Simulation summary

optB88-vdW gives chalcopyrite AgGaSe2 (remark: doubtful: it includes the strain energy of another functional's geometry) a formation energy from the elements of -0.42 eV/atom. In the lab, it shows a formation enthalpy of -239.4 kJ/mol (298 K, EMF).
rVV10 predicts that Mo4STe7 (P3m1) (-3% uniaxial strain along [0001], other dimensions held) has a softest optical mode frequency at q = 0 (negative if unstable) of 18.57 cm-1.
MACE-MPA-0 (machine-learned potential) gives AsInO3 (No. 160) a volume of 16.1 A^3/atom.
rVV10 gives monoclinic As2Se3 (No. 14) (+2.25% equibiaxial strain in (010), other strain components zero) an elastic strain energy of 5.915 meV/atom and a mean in-plane stress σ_∥ (positive = tensile) of 1.486 GPa.
DFT-PBEsol gives InIrOsTi (No. 216) a single-crystal elastic constant C44 of 127.2 GPa, a Poisson's ratio (Hill) of 0.306, a longitudinal sound velocity v_l (polycrystalline) of 5.113 km/s, a transverse acoustic velocity v_T in polycrystalline form of 2.703 km/s and an elastic Debye temperature θ_D of 361.6 K.
vdW-DF2 predicts that monoclinic Ga2O3 (-2.4% [100] uniaxial strain) has a volume of 11.5 A^3/atom. When unstrained Ga2O3 (C2/m) is measured, the volume is 10.44 Å³/atom (273 K, diffraction).
DFT-HSE06 gives AgGa2PTe2 (No. 119) a calculated E_gap of 0.96 eV.
DFT-HSE06 predicts that ordered Zn0.4Cd0.6S0.2Se0.8 (No. 44) (under biaxial strain of +1.5% in the (001) plane) has a calculated minimum direct energy gap of 1.772 eV, an elastic strain energy of 2.065 meV/atom and a mean in-plane stress σ_∥ (positive = tensile) of 0.845 GPa.